Computed values

[sX-LDA] SrMgYTaO6 [F-43m]: theoretical smallest valence-to-conduction band gap at the same k-point = 4.455 eV
[rVV10] Na2CrO4 [R-3, No. 148], +0.5% biaxial strain in the (0001) plane: theoretical smallest valence-to-conduction band gap at the same k-point = 2.915 eV
[sX-LDA] PbHf2ZrO7 [P2_1/m, No. 11]: theoretical smallest valence-to-conduction band gap at the same k-point = 4.250 eV
[TASK] Si4H8N2S2 [C2/c]: theoretical smallest valence-to-conduction band gap at the same k-point = 4.999 eV
[SCAN0] Pb3In2O5Se [P4/mmm, No. 123]: theoretical smallest valence-to-conduction band gap at the same k-point = 2.090 eV
[TASK] GeSn2S3Se3 [R3, No. 146]: theoretical smallest valence-to-conduction band gap at the same k-point = 1.594 eV
[B3PW91] K4InBrCl4 [Cm, No. 8], +2.4% biaxial strain in the (001) plane: theoretical smallest valence-to-conduction band gap at the same k-point = 4.583 eV
[evGW@r²SCAN] B-Ta2O5 [C2/c], +2% biaxial strain in the (100) plane: theoretical smallest valence-to-conduction band gap at the same k-point = 5.516 eV [measured: unstrained Ta2O5 (Amm2): band gap 4.0 eV (powder, diffuse reflectance)]
[RS-DDH] Ca2MgTe3 [Immm, No. 71]: theoretical smallest valence-to-conduction band gap at the same k-point = 2.782 eV
[DFT-LDA] Ba2YNbO6 [Fm-3m], +2.4% biaxial strain in the (001) plane: theoretical smallest valence-to-conduction band gap at the same k-point = 2.902 eV [measured: unstrained Ba2YNbO6 (Fm-3m): band gap 3.8 eV (powder, diffuse reflectance)]
[HSE06+D3] C4H5N3O2 [P1], -1.5% uniaxial strain along [100]: theoretical smallest valence-to-conduction band gap at the same k-point = 3.408 eV, direction-averaged hole mass m_h (harmonic mean) = 1.771 m_0
[HSE06+D3] CdBiO2F [P2_1/m, No. 11]: theoretical smallest valence-to-conduction band gap at the same k-point = 3.976 eV